At the PET-OMat-S (machine-learned potential) level, δ-Ni2Al3 shows an elastic constant C44 of 86.14 GPa, a Poisson's ratio (Hill average) of 0.237, a longitudinal speed of sound in a polycrystal of 7.164 km/s, a transverse speed of sound in a polycrystal of 4.207 km/s and an elastic Debye temperature of 578.8 K.

According to DFT-HSE06, Sc4RuCo in I422 (at 8 GPa) has a computed band gap of 0.00 eV.

At the PET-MAD-S 1.6+D3(BJ) (machine-learned potential) level, AgCd2AlTe4 in I-42m shows a bulk modulus of 44 GPa.

At the DFT (LDA) level, NiSi in C2/m shows a volume of 11.5 Å³/atom. Measurements on NiSi (Pnma) find a volume of 12.10 Å³/atom (diffraction).

According to TASK, Ni2AuIn in P4/mmm (+1.5% biaxial strain in the (100) plane) has a density of states within about 0.2 eV of the Fermi level of 0.276 states/eV per atom and a mean Fermi velocity of 4.260 10⁵ m/s.

According to r2SCAN+SOC, K2BaMnV2O8 in P-3m1 has a largest spin moment on one atom of 4.455 μB and a largest orbital moment on one atom, in size of 0.001 μB.

According to DFT-PBEsol, AgIn3Sb3 in I4mm has a formation energy of 0.09 eV/atom.

At the DFT-r2SCAN level, ScAs in P63/mmc shows a formation energy of -1.53 eV/atom. When ScAs (NaCl type, Fm-3m) is measured, the formation enthalpy is -272.7 kJ/mol (298 K).